DFT results

ordered Hg0.5Zn0.5S (P3m1)
functional: DFT-PBEsol
lowest zone-centre optic mode frequency (negative when imaginary): 36.86 cm⁻¹

C3Si2 (R3m), (0001) plane strained biaxially by +0.5%
functional: DFT-PBEsol
remark: doubtful: the gap is so narrow that the bands may be inverted
hole eff. mass (directional harmonic avg.): 0.632 mₑ

LuIn3 (Pm-3m)
functional: r2SCAN+SOC
volume: 23.7 Å³/atom
observed: volume = 23.59 Å³/atom (diffraction)

SbSe3 (P4/mmm), +5.4% shear, axes [001] and [100]
functional: PBEsol+D3+SOC
remark: doubtful
Fermi-surface average of vF: 10.32 10⁵ m/s